Calculated properties

[PET-OMAD-S (machine-learned potential)] KLi2SbSe4 in I-42m, (100) surface, 3.5 Å film: surface energy = 0.27 J m-2
[r²SCAN] Mg3RhZn8 in #8, neutral Zn vacancy (site 3 of 4), 36-atom cell, chemical potentials of the pure elements (remark: doubtful: a label or description may not fit the structure that was computed): formation enthalpy = 0.40 eV
[HISS] Ba2LaRuO6 in #2, Ir replacing Ru, 1 in every 4 substituted (remark: not the ground state; doubtful): computed largest gap near EF = 2.140 eV
[MGGAC] AuAgSb in F-43m, (110) surface, 18.2 Å film: computed VBM–CBM gap = 0.00 eV
[r²SCAN] V5Sn in Cmmm, (100) surface, 6.5 Å film: electronic density of states near the Fermi level (within about 0.2 eV) = 1.241 states/eV per atom
[r²SCAN] C40 chromium disilicide in #180, Ca replacing Cr, 1 in every 9 substituted (remark: doubtful: the moment doesn't fit the electron count, so bands are partly filled on this k-mesh): total magnetic moment per cell = 1.434 μ_B, maximum local spin moment = 0.523 μ_B
[HSE] β-MoB in Cmcm, (100) surface, 6.3 Å film: electronic density of states near the Fermi level (within about 0.2 eV) = 0.358 states/eV per atom
[HSE] SrPb3S4 in Cmmm, Cl substituting for S (next to 5 Pb and 1 Sr), 1 in 16: computed largest gap near EF = 1.263 eV, computed electronic gap between occupied and empty levels = 0.000 eV
[HISS+SOC] bismuth orthoniobate in #15: conduction-band effective mass = 1.63 m_e
[HSE] Zr3FeN in Cmcm, (110) surface, 12.5 Å film: electronic density of states near the Fermi level (within about 0.2 eV) = 0.485 states/eV per atom
[r2SCAN+D3(BJ)-ATM+SOC] Ti3Ta in #44: electronic density of states near the Fermi level (within about 0.2 eV) = 1.140 states/eV per atom, Fermi-surface average of vF = 2.845 10⁵ m/s
[PET-OMAD-S (machine-learned potential)] Y2HfGa2 in #127: lowest q = 0 optical phonon frequency ν_opt (minus sign if imaginary) = 61.89 cm^-1
[BEEF-vdW] Sc4Hf4CoIr3Cu4 in #215: electronic density of states near the Fermi level (within about 0.4 eV) = 0.714 states/eV per atom
[r²SCAN] cubic scandium(III) fluoride: V/N = 16.5 Å^3/atom [expt.: volume 16.15 Å³/atom (300 K, diffraction)]
[r²SCAN] Zr3PtNi2Zn3 in #157, neutral Ni-on-Zr antisite, supercell of 27 atoms: electronic density of states near the Fermi level (within about 0.4 eV) = 0.664 states/eV per atom
[MACE-MPA-0 (machine-learned potential)] ordered Ba0.5Sr0.5Cl2 in #166, (11-20) facet, 10.0 Å thick layer: surface energy = 0.23 J m-2